Crystal	Space group	Case	Theory	Remark	Result	experiment
Cu2InAlO4	C2/m	-0.5% biaxial strain in the (001) plane	DFT (PBEsol)	-	E_strained − E_unstrained 0.553 meV per atom; average in-plane normal stress (+ tensile, − compressive) -1.504 GPa	-
indium(III) telluride	-	nanosheet	DFT (PBE)	-	electronic density of states near the Fermi level (within about 0.2 eV) 0.389 states/eV per atom	-
HfZrN₂	P6̄m2, hexagonal	biaxially strained by +2.25% in the (101̄0) plane	DFT (r2SCAN)	-	theoretical band gap 0.00 eV	-
CuCNTe	R3m, rhombohedral	-	DFT (PBEsol)	-	formation energy 0.38 eV per atom	-
SnGeSi	Imm2	+0.8% biaxial strain in the (100) plane	CHGNet 0.3.0 (machine-learned potential)	doubtful: it relaxed to a cell whose proportions differ from the given one's by over 8%	E_strained − E_unstrained 0.334 meV per atom; average in-plane normal stress (+ tensile, − compressive) 0.276 GPa	-
CoPt₃Al₆	P3m1, trigonal	-	DFT (r2SCAN)	-	electronic density of states near the Fermi level (within about 0.2 eV) 0.301 states/eV per atom	-
Ta₄WC₅	I4/m, tetragonal	under uniaxial strain of +4.5% in the [001] direction, other dimensions fixed	PET-OMAD-S (machine-learned potential)	-	E_strained − E_unstrained 37.17 meV per atom; uniaxial stress (tension positive) 22.58 GPa	-
β-silicon nitride	-	initialized in the P63/m phase	vdW-DF-cx	-	V/N 10.6 Å3/atom	volume 10.39 Å³/atom (150 K, diffraction)
IrPtS2Te2	Cm	-	DFT (LDA)	-	theoretical band gap 0.00 eV	-
titanium arsenide	Fm3̄m, cubic	-	DFT (LDA)	-	electronic density of states near the Fermi level (within about 0.2 eV) 0.738 states/eV per atom; ⟨v_F⟩ 4.499 10⁵ m/s; arithmetic mean of the Voigt and Reuss shear moduli 72.22 GPa; VRH Young's modulus 184.2 GPa; C11 329.2 GPa; C12 39.87 GPa	-
CoGa₂Te₄	P4̄2m, tetragonal	-	DFT (PBE)	-	ρ 5.551 g/cm^3; mean distance to the closest neighbouring atom 2.592 Å; cell length a 5.964 Å; c-axis length 5.960 Å; average nearest-neighbor distance at the 4-coordinate Co site 2.555 Å	-
cadmium indium selenide	Fd3̄m, cubic	fixed CdIn₂S₄ cell	DFT (PBE)	doubtful	static k value 13.5	-